Computed values

In experiments on C20H18 (C2), the volume is 9.16 Å³/atom (130 K, diffraction). Calculations on C20H18 (space group C2, #5) with HSE06+D3 yield a cell volume per atom of 9.0 Å³ per atom. Calculations on silver selenide (Ag2Se3) (space group Fdd2, #43) with r2SCAN yield a cell volume per atom of 25.9 Å³ per atom. With PBEsol, we obtain for the Ru-Co compound Ru3Co5 (space group Pmm2, #25) a cell volume per atom of 11.4 Å³ per atom. Calculations on C6H6N2O2Te (space group P-1, #2) (at a pressure of 1 GPa) with rVV10 yield a cell volume per atom of 10.7 Å³ per atom. Calculations on Y3LuS4Te2 (space group P-1) (P-1 order with 36% unlike pairs) with PBEsol yield a cell volume per atom of 28.6 Å³ per atom. Calculations on the Hf-Ni-Rh compound Hf2NiRh (space group P4/mmm, #123) with LDA yield a cell volume per atom of 15.7 Å³ per atom. Experiment gives C1 Cl3 F3 Si1 (C2/m) at ambient pressure a volume of 21.24 Å³/atom (diffraction). With PET-MAD-S 1.6+D3(BJ) (machine-learned potential), we obtain for C1 Cl3 F3 Si1 (space group C2/m, #12) (at a pressure of 3 GPa) a cell volume per atom of 17.2 Å³ per atom. Calculations on gold germanide (Au4Ge) (space group I4/m, #87) with PBEsol yield a cell volume per atom of 17.1 Å³ per atom. Calculations on barium bismuth nitride (Ba7Bi3N2) (space group I4/mmm, #139) with PBEsol yield a cell volume per atom of 34.8 Å³ per atom. Calculations on tantalum molybdenum boride (TaMo2B2) (space group P4/mbm, #127) (under biaxial strain of +1.6% in the (001) plane) with r²SCAN+SOC yield a cell volume per atom of 12.0 Å³ per atom. Calculations on mercury zinc telluride (Hg3Zn2Te5) (space group R-3m, #166) with PET-OMAD-S (machine-learned potential) yield a cell volume per atom of 25.3 Å³ per atom. Measurements on Fe2AlB2 (Cmmm) find a volume of 9.28 Å³/atom (diffraction). Calculations on Fe2AlB2 MAB phase (parallel spins) with r2SCAN (remark: doubtful) yield a cell volume per atom of 9.1 Å³ per atom. With PBEsol, we obtain for the Ag-Au-Sn compound AgAu2Sn (space group Cmc21, #36) a cell volume per atom of 19.0 Å³ per atom. Calculations on ZnNb2Se6 (space group C2/m) with r²SCAN+rVV10 yield a cell volume per atom of 22.7 Å³ per atom. In the lab, AuSn (P63/mmc) shows a volume of 22.35 Å³/atom (diffraction). With MACE-MPA-0 (machine-learned potential), we obtain for the Au-Sn compound AuSn (space group P6/mmm, #191) (remark: doubtful: it relaxed to a cell whose proportions differ from the given one's by over 8%) a cell volume per atom of 24.9 Å³ per atom. Calculations on the W-Ru-Ni-Al compound WRu2Ni3Al4 (space group P4mm, #99) (+1% [110] uniaxial strain) with PBEsol yield a cell volume per atom of 12.7 Å³ per atom. Measurements on Rb (Im-3m) find a volume of 88.70 Å³/atom (90 K, diffraction). With PET-OMat-S (machine-learned potential), we obtain for Rb (space group Im-3m) a cell volume per atom of 90.3 Å³ per atom. With PET-OMat-S (machine-learned potential), we obtain for barium manganese tungsten oxide (Ba2MnWO6) (space group Fm-3m, #225) (at a pressure of 10 GPa) a cell volume per atom of 13.5 Å³ per atom. Calculations on Cd1 Ga1 Li1 Se4 Zn1 (space group I-4, #82) (under biaxial strain of +0.75% in the (110) plane) with PET-OMat-S (machine-learned potential) yield a cell volume per atom of 25.5 Å³ per atom. With LDA, we obtain for Cl4 Si1 (space group I-43m, #217) (at a pressure of 2 GPa) a cell volume per atom of 25.1 Å³ per atom. When CoGa (Pm-3m) at ambient pressure is measured, the volume is 11.98 Å³/atom (diffraction). Calculations on B2 CoGa (space group Pm-3m, #221) (at a pressure of 10 GPa) with CHGNet 0.3.0 (machine-learned potential) yield a cell volume per atom of 11.4 Å³ per atom. With rev-vdW-DF2, we obtain for Pt4 S6 Se4 V1 (space group P3m1, #156) a cell volume per atom of 19.1 Å³ per atom. With MS-B86bl, we obtain for Al1 In6 P5 Sb2 (space group R3m, #160) (under biaxial strain of +2.4% in the (0001) plane) a cell volume per atom of 28.9 Å³ per atom. With r2SCAN, we obtain for rubidium potassium copper carbide (RbKCu2C4) (space group P-4m2, #115) a cell volume per atom of 23.6 Å³ per atom.